Computed values

At the DFT-r2SCAN level, CoNi$_{3}$ (P4/mmm) shows an atomic volume of 10.5 Å^3/atom. At the rev-vdW-DF2 level, Pd$_{2}$AuIn (P4/mmm) shows a calculated bandgap of 0.00 eV. According to MACE-MPA-0 (machine-learned potential), CuAlSe$_{2}$ (P4$_{2}$/m) (+0.75% biaxial strain in the (001) plane) has an elastic strain energy of 0.182 meV/atom and an avg. in-plane stress (+ = tension) of 0.136 GPa. At the DFT-HSE06 level, Cd$_{5}$Se$_{4}$Te (I4/mmm) shows a ΔE$_{f}$ of -0.55 eV per atom. According to DFT-PBEsol, CsRbK$_{2}$Se$_{2}$ (P4mm) has a hole effective mass (harmonic mean over directions) of 1.464 m_0, a shear modulus (VRH average) of 6.56 GPa, an E$_{Hill}$ of 17.30 GPa, a single-crystal elastic constant C11 of 26.84 GPa and a single-crystal elastic constant C12 of 5.49 GPa. At the DFT-r2SCAN level, Ga$_{3}$In$_{2}$Bi$_{5}$ (I-4m2) (+2.4% biaxial strain in the (100) plane, other dimensions held) shows a near-Fermi-level density of states (DOS, window half-width ≈ 0.2 eV) of 0.098 states/eV per atom, an elastic strain energy of 10.85 meV/atom and an avg. in-plane stress (+ = tension) of 1.980 GPa. According to DFT-r2SCAN, CuAlSeTe (I2$_{1}$2$_{1}$2$_{1}$) has an atomic volume of 24.4 Å^3/atom. According to DFT-HSE06, Ca$_{2}$MgN$_{6}$C$_{6}$O$_{6}$ (R-3) has a calculated bandgap of 5.77 eV. According to DFT-HSE06, Zn$_{2}$CdHgS$_{3}$Se (Amm2) has an atomic volume of 23.5 Å^3/atom. At the DFT-PBEsol level, LiAl$_{2}$BiO$_{6}$ (R3) shows an atomic volume of 10.0 Å^3/atom. According to N12, antiferrodistortive SrTiO$_{3}$ (+3.6% shear strain between [110] and [001]) (remark: without LO-TO splitting) has a highest phonon wavenumber at q = 0 (without LO–TO splitting) of 825 cm^-1. Experiment gives unstrained SrTiO3 (cubic perovskite, Pm-3m) a highest zone-centre phonon of 546 cm⁻¹ (earlier experimental reports). At the revTPSS level, Ca$_{2}$AuBi (Fm-3m) (-1.5% biaxial strain in the (001) plane) shows an elastic strain energy of 4.198 meV/atom and an avg. in-plane stress (+ = tension) of -1.612 GPa. According to DFT-PBEsol, NaNCO (R3m) has a ΔE$_{f}$ of -0.97 eV per atom. Measurements on it find a formation enthalpy of -405 kJ/mol (298.15 K, critically evaluated thermochemical data). At the r2SCAN+SOC level, HgZnSTe (I2$_{1}$2$_{1}$2$_{1}$) shows a m$_{e}$* of 0.07 m_0. At the DFT-PBEsol level, Mg4SeTe3 (R3m) (-2.4% biaxial strain in the (0001) plane, other dimensions held) shows an elastic strain energy of 10.34 meV/atom and an avg. in-plane stress (+ = tension) of -2.299 GPa. According to DFT-r2SCAN, YNiMnZn (R3m) (remark: without LO-TO splitting) has a highest phonon wavenumber at q = 0 (without LO–TO splitting) of 250 cm^-1. At the DFT-HSE06 level, Rb$_{2}$SO$_{2}$F$_{4}$ (I4/mmm) shows a m$_{e}$* of 0.64 m_0. According to PET-OMAD-S (machine-learned potential), wurtzite InN (P6$_{3}$mc) (-3% biaxial strain in the (10-10) plane) has an elastic strain energy of 18.38 meV/atom and an avg. in-plane stress (+ = tension) of -6.433 GPa. At the DFT-PBEsol level, Zn$_{2}$Sn$_{2}$AsBi$_{3}$ (C2) shows a near-Fermi-level density of states (DOS, window half-width ≈ 0.4 eV) of 0.121 states/eV per atom and a frequency of the highest optical mode at Γ in the computed cell of 228.6 cm^-1. According to r2SCANh, NaBC (P63/mmc) (-3% biaxial strain in the (0001) plane) has a calculated minimum direct energy gap of 1.518 eV. At the DFT-PBEsol level, LuSc$_{3}$O$_{6}$ (R3) shows an ε$_{s}$ of 19.3. According to r2SCAN-L, Zr$_{4}$CN$_{3}$ (Pmmm) has a ΔE$_{f}$ of -1.70 eV per atom. According to AFQMC, Mg$_{3}$BN$_{3}$ (P4/mmm) has a cohesive energy of the solid of 4.567 eV per atom. According to HISS, HfZr$_{3}$Zn$_{2}$In$_{2}$ (I4mm) has a near-Fermi-level density of states (DOS, window half-width ≈ 0.4 eV) of 0.613 states/eV per atom and a mixing energy relative to Zr$_{2}$ZnIn and Hf$_{2}$ZnIn in the P4/mmm structure of -4.441 meV/atom. At the DFT-r2SCAN level, AuZn$_{5}$ (P-62m) shows a lowest q = 0 optical phonon frequency ν$_{opt}$ (minus sign if imaginary) of 86.07 cm^-1. According to CAM-B3LYP, AcAgOS (P4/nmm) (on the lattice of AcAgOSe) has a calculated minimum direct energy gap of 4.722 eV. According to DFT-HSE06, CaZrHf$_{2}$O$_{7}$ (C2) (+1% biaxial strain in the (001) plane) has a calculated minimum direct energy gap of 6.261 eV, an elastic strain energy of 1.911 meV/atom and an avg. in-plane stress (+ = tension) of 1.958 GPa. According to optB86b-vdW, LaCuGa$_{2}$Al$_{4}$ (P4/mmm) has a near-Fermi-level density of states (DOS, window half-width ≈ 0.2 eV) of 0.266 states/eV per atom. According to GFN1-xTB (tight binding), GeSi$_{3}$ (R3m) has an atomic volume of 22.5 Å^3/atom. According to DFT-HSE06, Cs$_{2}$CoS$_{2}$F (P-3m1) has an atomic volume of 22.1 Å^3/atom. According to PET-MAD-S 1.6 (machine-learned potential), CsTl$_{2}$BiF$_{6}$ (R3) has a bulk modulus of 21 GPa. According to DFT-PBEsol, CsK$_{2}$Cu$_{3}$As$_{2}$ (R-3m) has an atomic volume of 25.0 Å^3/atom.